Calculated properties

HISS predicts that C16H2Br2F10N4 in P-1 has a theoretical minimum direct band gap of 3.285 eV and a directional harmonic mean hole mass ⟨1/mh*⟩⁻¹ of 3.225 m0.
MACE-MPA-0 (machine-learned potential) predicts that Cu3AsSeS3 in Aem2, orthorhombic has a VRH shear modulus G of 21.49 GPa, a Hill-averaged Young's modulus of 57.61 GPa, a highest Γ-point phonon frequency of the simulation cell of 289.1 1/cm, an E − E(Cm ordering) of -0.091 meV atom⁻¹, an isotropic Poisson ratio (VRH) of 0.340 and a polycrystalline longitudinal sound velocity of 4.342 km s⁻¹.
DFT-PBEsol gives ZnTe in P63mc (started as P63mc (form 2)) an atomic volume of 28 A^3/atom. Measurements on ZnTe (F-43m) find a volume of 28.22 Å³/atom (diffraction).
RPA@r2SCAN predicts that K2ZrTaN6 in Fm-3m has a ΔEf of 0.2 eV/atom.
vdW-DF2 gives NiPtAl2 in P4/mmm an atomic volume of 14 A^3/atom.
DFT-r2SCAN gives TaV5Rh2 in P-4m2 (remark: doubtful: the average over energy may be far from the value at the Fermi level itself, and can even change the other way) a DOS within ~0.2 eV of EF of 0.704 states/eV per atom.
DFT-HSE06 gives AlTlPo2 in I4/mcm, tetragonal (+4.5% biaxial strain in (001), no Poisson relaxation) a theoretical minimum direct band gap of 0.684 eV, a median optical transition energy of 3.653 eV, a strain energy per atom of 18.20 meV atom⁻¹ and a direction-averaged in-plane stress σip (positive for tension) of 1.691 GPa.
r2SCAN+D3(BJ) predicts that Bi4InSe7 in P-3m1, trigonal (under biaxial strain of -2% in the (0001) plane) has an atomic volume of 28 A^3/atom.
DFT-PBEsol predicts that Ni4Co4N in I4/mmm, tetragonal (+3.6% strain along [001], no Poisson relaxation) has a DOS within ~0.2 eV of EF of 1.384 states/eV per atom, a spin polarisation in the vicinity of the Fermi level of -61.49 %, a max. atomic spin moment ms of 1.320 Bohr magnetons, a strain energy per atom of 13.34 meV atom⁻¹ and an applied uniaxial stress (σ > 0 for tension) of 11.57 GPa.
DFT-HSE06 predicts that Ir2CaBaO8 in C2, monoclinic has a net magnetic moment μ of 0.2 μB per atom.
DFT-HSE06 gives AuK2Rb2Br2Cl in P2/m, monoclinic (+3.6% biaxial strain in (001), no Poisson relaxation) a theoretical band-gap energy of 3.7 eV.
BEEF-vdW gives ReTiS3Se in R3m, rhombohedral a ΔEf of -0.7 eV/atom.